{"compound": "Lu2TaNbO8", "space_group": "P2, No. 3", "system": "neutral vacancy on the O sublattice (V_{O}) (site 1 of 4), 24 atoms per supercell", "method": "HSE06@PBE", "calculated maximum bandgap in the neighbourhood of the Fermi energy [eV]": 3.131, "calculated E_LUMO − E_HOMO [eV]": 1.976}
{"compound": "ZrSiC2", "space_group": "P3m1", "method": "DFT-PBE", "calculated maximum bandgap in the neighbourhood of the Fermi energy [eV]": 0.886, "calculated E_LUMO − E_HOMO [eV]": 0.886}
{"compound": "In2GaAlO6", "space_group": "P-6m2, No. 187", "method": "DFT-r2SCAN", "calculated maximum bandgap in the neighbourhood of the Fermi energy [eV]": 2.510, "calculated E_LUMO − E_HOMO [eV]": 2.510}
{"compound": "β-GaS", "system": "neutral Ga self-interstitial (Ga_{i}), 32 atoms per supercell", "expt.": "undoped GaS (P63/mmc): band gap = 2.5 eV", "method": "PBE+D3(BJ)", "calculated maximum bandgap in the neighbourhood of the Fermi energy [eV]": 1.107, "calculated E_LUMO − E_HOMO [eV]": 0.000}
{"compound": "Sn4S7Se", "space_group": "P3m1, No. 156", "method": "HSE06@PBE", "calculated maximum bandgap in the neighbourhood of the Fermi energy [eV]": 1.345, "calculated E_LUMO − E_HOMO [eV]": 1.345}
{"compound": "BaTiSe2H2", "space_group": "Pmm2, No. 25", "method": "r2SCAN+rVV10", "calculated maximum bandgap in the neighbourhood of the Fermi energy [eV]": 0.798, "calculated E_LUMO − E_HOMO [eV]": 0.798}
{"compound": "Zn2SSe", "space_group": "P3m1, No. 156", "system": "Cd on the Zn site (Cd_{Zn}) (next to 3 S and 1 Se), 1/18 substitution", "method": "PBE0@PBE", "calculated maximum bandgap in the neighbourhood of the Fermi energy [eV]": 3.337, "calculated E_LUMO − E_HOMO [eV]": 3.337}
{"compound": "SiPCl", "space_group": "P1, No. 1", "system": "Br on the Cl site (Br_{Cl}), 1/10 substitution", "method": "DFT-HSE06", "calculated maximum bandgap in the neighbourhood of the Fermi energy [eV]": 1.164, "calculated E_LUMO − E_HOMO [eV]": 1.164}
{"compound": "Ba2ZrTiO6", "space_group": "Pmm2, No. 25", "system": "neutral Zr on the Ti site (Zr_{Ti}), 40 atoms per supercell", "expt.": "undoped Ba2ZrTiO6 (alloy, Pm-3m): band gap = 3.3 eV (diffuse reflectance)", "method": "DFT-PBEsol", "calculated maximum bandgap in the neighbourhood of the Fermi energy [eV]": 2.474, "calculated E_LUMO − E_HOMO [eV]": 2.474}
{"compound": "MoSeTe", "space_group": "P-6m2, No. 187", "method": "HSE06@PBE", "calculated maximum bandgap in the neighbourhood of the Fermi energy [eV]": 0.957, "calculated E_LUMO − E_HOMO [eV]": 0.957}
{"compound": "layered hexagonal ScN", "system": "O on the N site (O_{N}), 1/16 substitution", "expt.": "undoped ScN (Fm-3m): band gap = 0.9 eV", "method": "DFT-r2SCAN", "calculated maximum bandgap in the neighbourhood of the Fermi energy [eV]": 0.998, "calculated E_LUMO − E_HOMO [eV]": 0.000}
{"compound": "InAl4P2As3", "space_group": "R3m", "method": "HSE06@PBE", "calculated maximum bandgap in the neighbourhood of the Fermi energy [eV]": 1.413, "calculated E_LUMO − E_HOMO [eV]": 1.413}
{"compound": "Mg4ZnO5", "space_group": "C2/m, No. 12", "method": "HSE06@PBE", "calculated maximum bandgap in the neighbourhood of the Fermi energy [eV]": 5.410, "calculated E_LUMO − E_HOMO [eV]": 5.410}
{"compound": "ZnSb2O4", "space_group": "P42/mbc, No. 135", "system": "neutral Li interstitial (Li_{i}), 28 atoms per supercell", "method": "HSE06+D3(BJ)", "calculated maximum bandgap in the neighbourhood of the Fermi energy [eV]": 2.624}
{"compound": "WMo3S5Se3", "space_group": "Pm", "method": "HSEsol", "calculated maximum bandgap in the neighbourhood of the Fermi energy [eV]": 1.201, "calculated E_LUMO − E_HOMO [eV]": 1.201}
{"compound": "InGaN2", "space_group": "P3m1, No. 156", "expt.": "In0.5Ga0.5N (alloy, wurtzite, P63mc): band gap = 1.75 eV (film, 295 K, optical absorption)", "method": "DFT-r2SCAN", "calculated maximum bandgap in the neighbourhood of the Fermi energy [eV]": 0.462, "calculated E_LUMO − E_HOMO [eV]": 0.462}